{"formula": "C4Nb4V", "sg": "I4/m, No. 87", "xc": "r²SCAN", "density [g/cm³]": 7.289, "mean distance to the nearest neighbour [Å]": 2.092, "lattice constant a [Å]": 6.915, "lattice constant c [Å]": 4.484, "mean distance from the V site to its 4 nearest neighbours [Å]": 2.118}
{"formula": "SSn", "sg": "P6_3/mmc, No. 194", "xc": "r²SCAN", "volume [Å³ per atom]": 24.9, "expt.": "SSn (Pnma): volume = 24.19 Å³/atom (diffraction)"}
{"formula": "CrF6InSn", "sg": "P3, No. 143", "xc": "rVV10", "elastic constant C44 [GPa]": 13.53, "largest spin moment on one atom [μB]": 2.492, "Poisson's ratio (Hill average)": 0.275}
{"formula": "C4GeSi4Sn", "sg": "I-4, No. 82", "xc": "GGA-PBEsol", "bulk modulus [GPa]": 162}